Computed values

C8Si7Zr in Pm, no. 6 by r2SCAN (remark: doubtful) -> average electron effective mass 0.51 m_0
InSbSeTe2, sheet, +3% biaxial strain in its plane by HSE06@PBE -> calculated min. direct gap 1.366 eV
wurtzite-derived orthorhombic zinc tin nitride in Pna21, no. 33 by PET-OMAD-S (machine-learned potential) -> formation enthalpy -0.08 eV/atom
Co2NiSi6 in I4/mmm, no. 139, under biaxial strain of +1.6% in the (110) plane by LAK -> density of states within about 0.2 eV of the Fermi energy 0.236 states/eV per atom
AuCo2 in P63/mmc, no. 194, under 6 GPa by PBEsol -> net magnetization 1.16 Bohr magnetons per atom
Al3AsPSb in P3m1, no. 156 by PBE+D3 -> average electron effective mass 0.35 m_0
AlN3Sc2 in P-3m1, no. 164, ε = +3% along [1-100], all other strain components zero by MACE-MPA-0 (machine-learned potential) -> softest optical mode frequency at q = 0 (negative if unstable) 153.4 cm⁻¹
MgO6Zn5 in C222, no. 21, uniaxial strain ε = +3% along [001] by rigid-ion Morse (force field) -> strain energy Es 1.582 meV per atom, axial stress under uniaxial loading (tensile positive) 1.562 GPa
GaInSc2Se6 in R3, no. 146, under biaxial strain of -2% in the (0001) plane by PBEsol -> lattice parameter a 6.583 Å, unit cell dimension c 18.45 Å, density 5.383 g/cm³, avg. NN distance rNN 2.600 Å, distance from selenium to the closest atom in its first coordination shell 2.568 Å, maximum first-shell Se–neighbour separation r_max 2.815 Å
diamond cubic Si in Fd-3m by GW (G0W0 from PBE) -> calculated energy gap 1.11 eV; vs measured: band gap 1.1 eV (crystalline)
3C-carborundum by LDA -> isotropic shear modulus μ (Hill approximation) 192.2 GPa, polycrystalline Young's modulus (Hill) 449.9 GPa, total energy per atom referenced to the wurtzite (B4) structure -2.24 meV per atom, isotropic Poisson ratio (VRH) 0.171, Vickers hardness HV from an empirical formula 29.02 GPa; vs measured: shear modulus 191 GPa (β), Young's modulus 390 GPa (β, zincblende, approximate), Poisson's ratio 0.17 (β), microindentation hardness 2500 kgf/mm² (β, cubic)
BIn4P5 in Cm, no. 8, under biaxial strain of -2% in the (001) plane by PBE -> average electron effective mass 0.32 m_0
CP2Sr2Y2 in P-6m2, no. 187 by PBEsol -> softest optical mode frequency at q = 0 (negative if unstable) 57.96 cm⁻¹
Cu2MnSnTe4 in I-42m, no. 121, under 4 GPa by PBE -> calculated energy gap 0.00 eV
BiCa2O6Ta in I4/m, no. 87 by MACE-MPA-0 (machine-learned potential) -> formation enthalpy -2.60 eV/atom
CdSnO3 (cadmium metastannate) in R32, no. 155, under biaxial strain of -1.5% in the (11-20) plane by MACE-MPA-0+D3(BJ) (machine-learned potential) -> atomic volume 12.9 Å³ per atom
Al4O8Sn in C2/m, no. 12 by SevenNet-0 (machine-learned potential) (remark: without LO-TO splitting) -> highest Γ-point phonon frequency 787 cm⁻¹
HfO6Pb2Ti in P4/mmm, no. 123 by HSE06 -> calculated min. direct gap 2.880 eV
Sn2S3Se, sheet by r2SCAN (remark: doubtful) -> electron affinity χ 5.14 eV
AuCu2Sn in F-43m, no. 216 by PBEsol -> lattice parameter a 6.310 Å, density 11.70 g/cm³, avg. NN distance rNN 2.732 Å
NiAs-type PtSb, under biaxial strain of -1% in the (0001) plane by r2SCAN -> lattice strain perpendicular to the (0001) planes 1.020 %
FeSc2Se4 in Fd-3m, no. 227 by PBEsol -> maximum atom-resolved spin moment 3.254 μB
HfSi2Ti in P21/m, no. 11, uniaxial strain ε = +1% along [010] by LDA -> atomic volume 15.4 Å³ per atom
Al2O3 (aluminium oxide) in R3m, no. 160, under biaxial strain of +0.75% in the (0001) plane by r2SCAN -> lattice parameter a 3.025 Å, unit cell dimension c 17.28 Å, density 3.709 g/cm³, avg. NN distance rNN 1.869 Å, distance from aluminum to the closest atom in its first coordination shell 1.747 Å, maximum first-shell Al–neighbour separation r_max 1.994 Å; vs measured: unstrained Al2O3 (phase not stated): density 3.98 g/cm³ (single crystal, whisker)
AlGa5P6 in Cm, no. 8, under biaxial strain of +1% in the (100) plane by PBE -> maximum first-shell P–neighbour separation r_max 2.402 Å, lattice strain perpendicular to the (100) planes -0.418 %
GaTe (gallium monotelluride), two-dimensional crystal, under an in-plane biaxial strain of +3% by PBEsol -> softest optical mode frequency at q = 0 (negative if unstable) 43.12 cm⁻¹
FeInO4Ti in Imma, no. 74 by PBE+U -> lattice parameter a 5.973 Å, lattice parameter b 6.685 Å, unit cell dimension c 8.823 Å
Bi4IO4P in C2/m, no. 12 by PBEsol -> atomic volume 19.3 Å³ per atom
GaSb in P63mc, on the lattice of InSb by PBE+D3 -> isotropic shear modulus μ (Hill approximation) 22.41 GPa, polycrystalline Young's modulus (Hill) 47.55 GPa, elastic constant C11 49.80 GPa, elastic constant C12 4.07 GPa, elastic constant C13 -0.25 GPa, elastic constant C33 55.64 GPa; vs measured: unstrained GaSb (F-43m): shear modulus 34 GPa (polycrystal, 298 K); unstrained GaSb (zincblende, F-43m): Young's modulus 88 GPa (isotropic polycrystal average)
D03-ordered triiron aluminide, under 2.5 GPa by PET-OMat-S (machine-learned potential) -> atomic volume 11.5 Å³ per atom
cubic perovskite potassium tantalum oxide, uniaxial strain ε = -1.5% along [111] by PET-OMat-S (machine-learned potential) -> strain energy Es 2.271 meV per atom, axial stress under uniaxial loading (tensile positive) -3.737 GPa
cubic perovskite lanthanum orthochromite by PBE (remark: not the ground state; doubtful: it includes the strain energy of another functional's geometry) -> formation enthalpy -2.70 eV/atom; vs measured: LaCrO3 (Pnma): formation enthalpy -1536 kJ/mol (298.15 K, from solid-state cell emf measured at 875-1175 K)